Calculated properties

## Ge3Si2C [P3m1], +3% shear strain between [11-20] and [0001]
HSE06 results
calculated energy gap: 0.0 eV

## Sn2PbRb2Se4 [C2/m]
r²SCAN results
calculated direct band gap: 1.068 eV

## VKHFBr2 [Pmmm], with the lattice vectors of KVHFCl2
PBEsol results
electronic DOS in a window of about ±0.2 eV centered on the Fermi energy: 0.469 states/eV per atom
degree of spin polarisation around EF: 100 %
maximum local spin moment: 1.779 μ_B

## K3RhClF5 [Cm]
LDA results
remark: doubtful: it includes the strain energy of another functional's geometry
formation energy: -2.3 eV atom⁻¹

## Zn17Y2 [R-3m], +2.4% (0001) biaxial strain, out-of-plane dimension fixed
LDA results
electronic DOS in a window of about ±0.4 eV centered on the Fermi energy: 0.227 states/eV per atom
strain energy per atom: 14.65 meV/atom
average in-plane normal stress (+ tensile, − compressive): 6.663 GPa

## Ba6As3P [Cm]
r2SCAN0 results
calculated energy gap: 1.4 eV

## Fe5Co2Ni [I4/mmm], -2% biaxial strain in the (001) plane
r²SCAN results
volume per atom: 11 A^3/atom

## AuTi4C2As [P-6m2], uniaxial [11-20] strain of +4.5%
r²SCAN results
cell length a: 3.135 Å
cell parameter along the c axis: 12.63 Å
crystallographic density Dx: 7.313 g/cm3
average distance from each atom to its closest neighbor: 2.264 Å
shortest center-to-vertex distance in the C coordination polyhedron: 2.110 Å
longest C bond length in the first coordination shell: 2.192 Å

## CsO3I [R3m]
PET-OMAD-S (machine-learned potential) results
volume per atom: 20 A^3/atom
expt.: volume = 20.37 Å³/atom (296 K, diffraction)

## HgCd3S2Se2 [R3m]
Stillinger-Weber (force field) results
bulk modulus B0: 59 GPa

## Rh3Ni3Cu2Al8 [P4/mmm]
r²SCAN results
formation energy: -0.7 eV atom⁻¹

## Fe2AsI [R3m], with the lattice vectors of Fe2AsBr
SCAN results
electronic DOS in a window of about ±0.2 eV centered on the Fermi energy: 0.707 states/eV per atom
Fermi-surface average of vF: 2.372 10⁵ m/s
degree of spin polarisation around EF: -54.92 %
maximum local spin moment: 2.740 μ_B